Simulation summary

According to SevenNet-l3i5 (machine-learned potential), CdMg4SeTe4 (Imm2) has a formation energy of -0.8 eV per atom.
At the LDA level, HfNb2O8Ti (P2/m, no. 10) shows a net magnetic moment of 0.1 μB per atom.
At the r²SCAN level, FeMn3Ni3 (R3m, no. 160) (+1.6% uniaxial strain along [0001]) shows a density of states within about 0.2 eV of the Fermi level of 1.494 states/eV per atom, an energy relative to the unstrained cell of 3.725 meV/atom and a uniaxial stress, positive in tension of 6.954 GPa.
At the r2SCAN+D3(BJ)-ATM level, CH8AsN3O4 (P2_1/c, no. 14) (at 2 GPa) shows a volume of 8 Å³ per atom. Experiment gives CH8AsN3O4 (P21/c) at ambient pressure a volume of 9.58 Å³/atom (295 K, diffraction).
At the SCAN+rVV10 level, Cu2Se5Sr2Zr (C2/m, no. 12) (+3% uniaxial strain along [010]) shows a theoretical smallest direct gap of 0.401 eV.
According to HSE06, LiTaO3 (R-3c) (+2.25% shear strain between [0001] and [1-100]) has a theoretical smallest direct gap of 4.852 eV, an energy relative to the unstrained cell of 2.133 meV/atom and a shear stress of 2.862 GPa. Measurements on unstrained LiTaO3 (R3c) find a smallest direct gap of 4.9 eV (298 K).
According to PET-OMat-S (machine-learned potential), CuGdGe (P6_3/mmc, no. 194) has a bulk modulus of 81 GPa.
At the DD-RSH-CAM level, hafnium(IV) silicate (F-43m, no. 216) (-2.4% uniaxial strain along [110]) shows a theoretical smallest direct gap of 9.459 eV.
At the r²SCAN level, CrNb5 (P4/mmm, no. 123) shows a density of states within about 0.2 eV of the Fermi level of 1.261 states/eV per atom.
According to PBEsol, Ga4Al2PSb5 (P3m1) has a bulk modulus of 56 GPa.
At the rVV10 level, C4Cl3CoO4Si (R3, no. 146) (-0.75% uniaxial strain along [11-20]) shows a theoretical band gap of 3.4 eV.
According to mBEEF, CFe2RuZn (P4/mmm, no. 123) (+3.6% uniaxial strain along [001]) has a net magnetic moment of 0.8 μB per atom.